With BLYP, we obtain for cubic Ru₃Ge in Pm3̄m, no. 221 a calculated band gap of 0.00 eV.

With hybrid DFT (HSE06), we obtain for tetragonal NaInRe₂O₈ in I4̄, no. 82 a calculated band gap of 2.27 eV.

Calculations on RuNiGaAl in P4mm (-3% biaxial strain in the (001) plane, other dimensions held) with DFT (PBEsol) yield a calculated band gap of 0.00 eV.

Calculations on orthorhombic NbWTi₂O₈ in Immm, no. 71 (+3% uniaxial strain along [100]) with DFT (PBEsol) yield a calculated band gap of 0.00 eV.

Calculations on WTi3O8 in Cm (-1.6% biaxial strain in the (001) plane) with DFT (LDA) yield a calculated band gap of 0.00 eV.

Calculations on Rb2Au2Ti2PN3 in Fmm2 with r2SCAN0 yield a calculated band gap of 2.04 eV.

With HSE06@PBE, we obtain for trigonal CdZn₅O₆ in P3m1, no. 156 a calculated band gap of 1.72 eV.

Calculations on hexagonal FeBNP in P6̄m2, no. 187 with DFT (LDA) (remark: not the ground state) yield a calculated band gap of 0.00 eV.

With HSE06@PBE, we obtain for orthorhombic Cd₄ZnTe₅ in Imm2, no. 44 (-1% biaxial strain in the (001) plane) a calculated band gap of 1.43 eV. In the lab, unstrained Cd4ZnTe5 (alloy, F-43m) shows a band gap of 1.57 eV (300 K, optical transmission cut-on).

Calculations on CdP2 in Pna21 with DFT (r2SCAN) yield a calculated band gap of 1.64 eV. In experiments on CdP2 (P43212), the band gap is 2.06 eV (single crystal, 300 K).

With DFT (PBE), we obtain for In2O3 in Pbcn (-1.5% biaxial strain in the (100) plane) a calculated band gap of 0.83 eV. Measurements on unstrained In2O3 (cubic, Ia-3) find a band gap of 2.8 eV (direct).

Calculations on Pb2NbTiO6 in P4/mmm (+2.4% biaxial strain in the (110) plane) with DFT (PBEsol) yield a calculated band gap of 0.00 eV.

Calculations on trigonal ScTiN₂ in P3̄m1, no. 164 with PW91 yield a calculated band gap of 0.00 eV.

With DFT (PBEsol), we obtain for a sheet of Zr₂HfSnTe₈ (-1.6% biaxial strain in its plane) a calculated band gap of 0.00 eV.

With PW91, we obtain for tetragonal zirconia (+3% biaxial strain in the (001) plane, other dimensions held) a calculated band gap of 3.54 eV. In the lab, unstrained ZrO2 (tetragonal, P42/nmc) shows a band gap of 5.8 eV.

With DFT (LDA), we obtain for monoclinic HfPtS₂Se₂ in P2/m, no. 10 a calculated band gap of 0.35 eV.

With AM05, we obtain for PtCuOSe in R3m (-1% biaxial strain in the (10-10) plane) a calculated band gap of 0.00 eV.

With hybrid DFT (HSE06), we obtain for wurtzite boron arsenide in P6₃mc, no. 186 a calculated band gap of 1.86 eV. Measurements on BAs (cubic, F-43m) find a band gap of 1.81 eV.

With HSE06@PBE, we obtain for α-cesium chloride in Pm3̄m, no. 221 a calculated band gap of 6.64 eV. Experimentally, CsCl (Pm-3m) has a band gap of 8.3 eV.

With DFT (PBEsol), we obtain for InMnO3 in P63/mmc (remark: not the ground state) a calculated band gap of 0.00 eV.

With vdW-DF-cx, we obtain for orthorhombic NiAgCuIn in Pmmm, no. 47 (on the lattice of PtAgCuIn) a calculated band gap of 0.00 eV.

With hybrid DFT (HSE06), we obtain for rhombohedral strontium titanate in R3m, no. 160 a calculated band gap of 3.30 eV. When SrTiO3 (cubic perovskite, Pm-3m) is measured, the band gap is 3.1 eV.

With LDA+U, we obtain for rhombohedral Cd₄MnS₅ in R3m, no. 160 a calculated band gap of 0.66 eV.

Calculations on WSn3Te8 in P-6m2 with hybrid DFT (HSE06) yield a calculated band gap of 0.00 eV.

Calculations on tetragonal barium disilicide in I4/mmm, no. 139 with PBE+D3(BJ) yield a calculated band gap of 0.00 eV. When BaSi2 (phase not stated) is measured, the band gap is 1.3 eV (approximate value).

Calculations on Zr2HfCN2 in I4/mmm with SCAN yield a calculated band gap of 0.00 eV.

With GW (G0W0 from PBE), we obtain for rhombohedral LaAlH₆ in R3̄m, no. 166 a calculated band gap of 3.78 eV.

With GW (G0W0 from PBE), we obtain for InScN2 in P-4m2 a calculated band gap of 1.97 eV.

Calculations on SnWO5 in I4mm with DFT (r2SCAN) yield a calculated band gap of 2.60 eV.

With PBEsol+U, we obtain for monoclinic HfVO₄ in P2₁/c, no. 14 a calculated band gap of 0.71 eV.

Calculations on rock-salt hafnium nitride in Fm3̄m, no. 225 (at 3 GPa) with DFT (PBEsol) yield a calculated band gap of 0.00 eV. In experiments on HfN (Fm-3m) at ambient pressure, the band gap is 0 eV (a metal, no gap).

With HSEsol, we obtain for monoclinic Sb₄Se₃Te₃ in P2/m, no. 10 (remark: doubtful: the step to a band edge, which was taken from another method's bands, may not hold here) a calculated band gap of 0.00 eV. In the lab, Sb2Se1.5Te1.5 (alloy) shows an optical gap of 0.09 eV (optical properties).